Task: estimate the DFT (LDA) result for table salt (remark: without LO-TO splitting).
Answer: ω_max(Γ) 190 cm⁻¹
Experimentally, NaCl (Fm-3m) has a highest zone-centre phonon of 164 cm⁻¹ (film, far-infrared transmission).

Q: What does PET-OMAD-S (machine-learned potential) give for Ga1 In1 S2 (Pmn21) (remark: without LO-TO splitting)?
A: The ω_max(Γ) is 355 cm⁻¹.

Q: What does DFT-PBEsol give for dipotassium sodium hexafluoroaluminate (Fm-3m) (+3% (110) biaxial strain, out-of-plane dimension fixed) (remark: without LO-TO splitting)?
A: The ω_max(Γ) is 563 cm⁻¹.
Experimentally, unstrained K2NaAlF6 (Fm-3m) has a highest zone-centre phonon of 590 cm⁻¹ (infrared band).

Task: estimate the DFT (LDA) result for Ge1 Pb2 Sn1 (P-4m2) (remark: without LO-TO splitting).
Answer: ω_max(Γ) 181 cm⁻¹

Q: What does MACE-MPA-0 (machine-learned potential) give for Sn3SSe2 (P-3m1) (at 3 GPa) (remark: without LO-TO splitting)?
A: The ω_max(Γ) is 208 cm⁻¹.

Task: estimate the PET-MAD-S 1.6 (machine-learned potential) result for Hf5 N6 Zr1 (P2/m) (remark: without LO-TO splitting).
Answer: ω_max(Γ) 516 cm⁻¹

Q: What does MACE-MPA-0 (machine-learned potential) give for Cr3 Fe3 Sn2 (P-6m2) (remark: without LO-TO splitting)?
A: The ω_max(Γ) is 256 cm⁻¹.

Task: estimate the PET-OMat-S (machine-learned potential) result for Co4 Nb1 Ti1 (Pmma) (remark: without LO-TO splitting).
Answer: ω_max(Γ) 358 cm⁻¹

Q: What does MACE-MPA-0 (machine-learned potential) give for MoMn3Ge4 (R3) (remark: without LO-TO splitting)?
A: The ω_max(Γ) is 241 cm⁻¹.

Task: estimate the DFT-PBEsol result for Al1 Ga1 N2 (P3m1) (ε_biax = +3% in the (0001) plane) (remark: without LO-TO splitting).
Answer: ω_max(Γ) 677 cm⁻¹

Q: What does DFT-PBE give for C2 Si1 W1 (P3m1) (ε_biax = +0.75% in the (0001) plane) (remark: without LO-TO splitting)?
A: The ω_max(Γ) is 748 cm⁻¹.

Task: estimate the SevenNet-0 (machine-learned potential) result for Al2 Ga1 In1 O6 (R3) (remark: without LO-TO splitting).
Answer: ω_max(Γ) 662 cm⁻¹

Task: estimate the PET-OMat-S (machine-learned potential) result for Al2PAs (R3m) (remark: without LO-TO splitting).
Answer: ω_max(Γ) 408 cm⁻¹

Task: estimate the PET-OMAD-S+D3(BJ) (machine-learned potential) result for Al2 In2 N5 Y1 (Cm) (remark: without LO-TO splitting).
Answer: ω_max(Γ) 705 cm⁻¹

Task: estimate the Stillinger-Weber (force field) result for Cd5 S3 Se2 (R3m) (ε_biax = -1% in the (0001) plane) (remark: without LO-TO splitting).
Answer: ω_max(Γ) 375 cm⁻¹

Task: estimate the DFT-PBEsol result for Ga1 In1 S3 (R3c) (+3% (0001) biaxial strain, out-of-plane dimension fixed) (remark: without LO-TO splitting).
Answer: ω_max(Γ) 314 cm⁻¹

Task: estimate the PET-OMat-S (machine-learned potential) result for MoAg (Cmmm) (remark: doubtful: it relaxed to a cell whose proportions differ from the given one's by over 8%; without LO-TO splitting).
Answer: ω_max(Γ) 198 cm⁻¹

Task: estimate the DFT-PBEsol result for Be1 Cd3 Se3 Te1 (P3m1) (remark: without LO-TO splitting).
Answer: ω_max(Γ) 498 cm⁻¹

Task: estimate the GFN1-xTB (tight binding) result for GeSi3 (R3m) (remark: without LO-TO splitting).
Answer: ω_max(Γ) 443 cm⁻¹
When Si0.75Ge0.25 (diamond-type random alloy, Fd-3m) is measured, the highest zone-centre phonon is 502 cm⁻¹ (film, 300 K, Raman scattering).

Q: What does DFT (LDA) give for B1 Ga1 P2 (P3m1) (remark: without LO-TO splitting)?
A: The ω_max(Γ) is 722 cm⁻¹.

Task: estimate the PBE+D3(BJ) result for Mo4Se7Te (Pm) (remark: without LO-TO splitting).
Answer: ω_max(Γ) 347 cm⁻¹

Q: What does PET-OMat-S (machine-learned potential) give for In3Sc2AlN6 (P31m) (remark: without LO-TO splitting)?
A: The ω_max(Γ) is 645 cm⁻¹.

Task: estimate the DFT-PBE result for LAO (I4/mcm) (remark: without LO-TO splitting).
Answer: ω_max(Γ) 730 cm⁻¹

Q: What does PET-MAD-S 1.6 (machine-learned potential) give for C1 Ge3 Ti4 (P-43m) (remark: without LO-TO splitting)?
A: The ω_max(Γ) is 590 cm⁻¹.

Task: estimate the optB86b-vdW result for AuLi (Pm-3m) (on the lattice of PdLi) (remark: without LO-TO splitting).
Answer: ω_max(Γ) 422 cm⁻¹

Task: estimate the PET-OMAD-S (machine-learned potential) result for As2 Ga1 In2 N1 (P3m1) (remark: without LO-TO splitting).
Answer: ω_max(Γ) 505 cm⁻¹

Q: What does rigid-ion Morse (force field) give for wurtzite magnesia (P63mc) (shear strain of +1.12% between the [1-100] and [11-20] directions) (remark: without LO-TO splitting)?
A: The ω_max(Γ) is 611 cm⁻¹.
Experiment gives unstrained MgO (rocksalt, Fm-3m) a highest zone-centre phonon of 396 cm⁻¹ (single crystal, 300 K, infrared spectroscopic ellipsometry).

Q: What does DFT-PBEsol give for O4 Si1 Sn1 (Cmmm) (fixed SnGeO4 cell) (remark: without LO-TO splitting)?
A: The ω_max(Γ) is 731 cm⁻¹.

Task: estimate the SevenNet-l3i5 (machine-learned potential) result for a sheet of Sb2Te3 (remark: without LO-TO splitting).
Answer: ω_max(Γ) 166 cm⁻¹

Task: estimate the DFT (LDA) result for SnGeS2 (P4/nmm) (remark: without LO-TO splitting).
Answer: ω_max(Γ) 248 cm⁻¹

Task: estimate the DFT (r2SCAN) result for Mg4 Se1 Te3 (Pm) (remark: without LO-TO splitting).
Answer: ω_max(Γ) 286 cm⁻¹

Task: estimate the SevenNet-0 (machine-learned potential) result for Ge2 Mg1 N4 Sn1 (Cm) (remark: without LO-TO splitting).
Answer: ω_max(Γ) 682 cm⁻¹